{"compound": "V2MoReS8", "system": "sheet", "method": "DFT (PBE)", "remark": "doubtful", "electronic DOS in a window of about ±0.4 eV centered on the Fermi energy [states/eV per atom]": 0.301}
{"compound": "NbTaAl2O8", "space_group": "No. 8", "method": "r2SCAN meta-GGA", "volume per atom [Å³/atom]": 11.9}
{"compound": "orthorhombic MnP", "space_group": "Pnma", "experiment": "ordered moment = 1.3 μB (for Mn)", "method": "rVV10", "electronic DOS in a window of about ±0.2 eV centered on the Fermi energy [states/eV per atom]": 0.550, "near-E_F spin polarization [%]": -47.69, "largest local magnetic moment (spin contribution) [Bohr magnetons]": 1.455}
{"compound": "ZnGa6SiN8", "space_group": "P-42m", "method": "DFT (PBEsol)", "lattice constant a [angstrom]": 4.469, "c lattice constant [angstrom]": 8.912}